Calculated properties

Q: What does DFT-PBEsol give for Mo3Sb7 in Im-3m?
A: The heat of formation is -0.1 eV atom⁻¹.

Task: estimate the BEEF-vdW result for tetragonal CsPb2Br5.
Answer: calculated smallest direct band-gap energy Eg,dir 3.18 eV

Q: What does BLYP give for rock-salt SnTe?
A: The calculated band gap Eg is 0.4 eV.
In the lab, SnTe (Fm-3m) shows a band gap of 0.18 eV (NaCl type, at L).

Task: estimate the DFT (r2SCAN) result for Ti3O5(OH)2 in C2/m.
Answer: cell length a 16.366 angstrom, lattice parameter b 3.746 angstrom, c lattice constant 9.462 angstrom and β 99.33 deg

Task: estimate the rev-vdW-DF2 result for LaVO4 in P2_1/c.
Answer: cell length a 6.720 angstrom, lattice parameter b 7.287 angstrom, c lattice constant 8.390 angstrom and β 125.78 deg
Measurements on it find b = 7.276, c = 6.717 Å (monoclinic monazite, 300 K, P21/n setting, powder XRD, on the paper's own axes).

Q: What does SCAN give for ZrGeTe4 in Cmc21?
A: The cell length a is 4.016 angstrom, the lattice parameter b is 16.545 angstrom and the c lattice constant is 11.077 angstrom.
Measurements on ZrGeTe4 (Cmc21) find a = 3.979, b = 15.93, c = 10.996 Å (150 K, diffraction, on the paper's own axes).

Task: estimate the G₀W₀@r²SCAN result for SrHI3O9 in P2_1/c (using the r²SCAN-relaxed structure).
Answer: calculated band gap Eg 5.3 eV

Q: What does BLYP give for ilmenite CoTiO3?
A: The cell length a is 5.119 angstrom and the c lattice constant is 14.180 angstrom.
Experimentally, it has a = 5.066, c = 13.918 Å (ilmenite type, 298 K, X-ray diffraction).

Q: What does LAK give for h-TbInO3 (remark: 4f levels left out)?
A: The calculated smallest direct band-gap energy Eg,dir is 2.81 eV.

Task: estimate the optB88-vdW result for CsMnBr3 in P6_3/mmc.
Answer: heat of formation -1.3 eV atom⁻¹

Q: What does r²SCAN+D4 give for C15 ScAl2 in Fd-3m?
A: The cell length a is 7.533 angstrom.
When it is measured, a = 7.579 Å (MgCu2 type).

Q: What does revPBE+D3 give for UB4 in P4/mbm?
A: The cell length a is 6.941 angstrom and the c lattice constant is 3.903 angstrom.
In the lab, it shows a = 7.08, c = 3.98 Å (D1e).

Q: What does r²SCANh give for Na2Ga2GeS6 in Fdd2?
A: The heat of formation is -1.0 eV atom⁻¹.

Q: What does r²SCAN+rVV10 give for rock-salt CaSe in Fm-3m?
A: The highest zone-centre mode frequency (LO/TO splitting included) is 269 cm^-1 and the zone-centre longitudinal optic mode frequency is 269 cm^-1.
Experiment gives CaSe (Fm-3m) a zone-centre LO phonon of 220 cm⁻¹.

Q: What does RPBE give for DyNiSb in F-43m?
A: The heat of formation is -0.9 eV atom⁻¹.

Task: estimate the rev-vdW-DF2 result for L10 MnPt.
Answer: cell length a 2.786 angstrom and c lattice constant 3.694 angstrom
Measurements on it find a = 2.83 Å (β', CuAu I type (L1_0), primitive tetragonal cell).